Computed values

At the DFT-r2SCAN level, CsNCO (space group No. 160) shows a volume of 27.2 Å³ per atom.

At the DFT-r2SCAN level, the zinc indium nitride Zn2InN (space group No. 166) shows a volume of 15.0 Å³ per atom.

At the SOGGA11 level, SrAu2Cd (space group R-3m) shows a volume of 27.3 Å³ per atom.

According to SG4, the barium platinum oxide Ba2PtO4 (space group No. 65) has a volume of 19.1 Å³ per atom.

At the EAM (force field) level, Zr2PdNi3Al2 intermetallic (space group No. 156) shows a volume of 16.2 Å³ per atom.

At the DFT-r2SCAN level, InGaBP3 (space group No. 186) ((0001) plane strained biaxially by -3%) shows a volume of 18.1 Å³ per atom.

At the r²SCAN+rVV10 level, Cd2GeS4 (space group No. 121) shows a volume of 24.8 Å³ per atom.

At the r²SCAN+SOC level, MgHg2ZnSe4 (space group R3m) (+1.6% uniaxial strain along [0001]) shows a volume of 26.9 Å³ per atom.

According to PET-MAD-S 1.6 (machine-learned potential), the barium zirconium lead oxide Ba2ZrPbO6 (space group No. 225) has a volume of 15.3 Å³ per atom.

At the vdW-DF3-opt2 level, Ge2S2SeTe (space group P3m1) shows a volume of 22.1 Å³ per atom.

At the DFT-PBEsol level, In2Al4N3As3 (space group No. 156) shows a volume of 17.9 Å³ per atom.

According to BEEF-vdW, TiReSSe3 (space group No. 156) has a volume of 22.0 Å³ per atom.

At the optB88-vdW level, Ge3S5Se (space group No. 8) ((001) plane strained biaxially by +3%) shows a volume of 21.7 Å³ per atom.

According to MACE-MPA-0 (machine-learned potential), ordered Cd0.75Zn0.25Te (space group No. 160) has a volume of 35.0 Å³ per atom.

According to PET-OMat-S (machine-learned potential), Hf3Ru2Ni intermetallic (space group No. 123) has a volume of 16.7 Å³ per atom.

Experimentally, WN (P-6m2) has a volume of 10.23 Å³/atom (diffraction). According to optB86b-vdW, WN (space group P63mc) has a volume of 11.8 Å³ per atom.

According to DFT-PBEsol, Zn4Sn2TeSe5 (space group C2/m) has a volume of 21.5 Å³ per atom.

At the DFT-HSE06 level, ordered Ba0.5Sr0.5AgGa (space group No. 164) shows a volume of 28.3 Å³ per atom.

Measurements on GeO2 (P42/mnm) find a volume of 9.23 Å³/atom (diffraction). At the r²SCAN+D3(BJ)-ATM level, rutile GeO2 (space group No. 136) shows a volume of 9.3 Å³ per atom.

At the PET-OMat-S (machine-learned potential) level, ordered AlAs0.5Sb0.5 (space group No. 129) shows a volume of 21.4 Å³ per atom.

At the DFT-r2SCAN level, TiGeO4 (space group No. 119) ((110) plane strained biaxially by -2.4%) shows a volume of 10.7 Å³ per atom.

According to DFT-HSE06, Cu2GeTe3 (space group Imm2) (-2.25% uniaxial strain along [001]) has a volume of 26.9 Å³ per atom.

According to DFT-HSE06, La6InAgZn4 intermetallic (space group No. 139) (-1.2% uniaxial deformation along [001]) has a volume of 27.8 Å³ per atom.

At the DFT-PBEsol level, Rh4Ni intermetallic (space group No. 87) (P = 5 GPa) shows a volume of 12.7 Å³ per atom.

At the DFT (LDA) level, TaW intermetallic (space group No. 67) shows a volume of 16.1 Å³ per atom.

Experiment gives HgSe (F-43m) a volume of 27.98 Å³/atom (diffraction). At the DFT (LDA) level, the mercury selenide HgSe (space group No. 36) shows a volume of 27.6 Å³ per atom.

According to DFT-PBEsol, Mn4RhAu3 (space group I4/mmm) (remark: not the ground state) has a volume of 15.1 Å³ per atom.

At the PET-OMat-S (machine-learned potential) level, Al2WO6 (space group P-31m) (-1.2% biaxial strain in the (0001) plane) shows a volume of 9.5 Å³ per atom.

According to MS2, BaMgSiSn2 (space group I-4m2) has a volume of 28.2 Å³ per atom.

According to HSE12, ordered WIn0.5Ga0.5O4 (space group No. 44) (P = 4.5 GPa) has a volume of 11.0 Å³ per atom.

At the PET-OMat-S (machine-learned potential) level, CaScGa intermetallic (space group No. 194) shows a volume of 24.1 Å³ per atom.

According to DFT-HSE06, ordered Sn0.375Ge0.375Si0.25 (space group No. 160) has a volume of 26.5 Å³ per atom.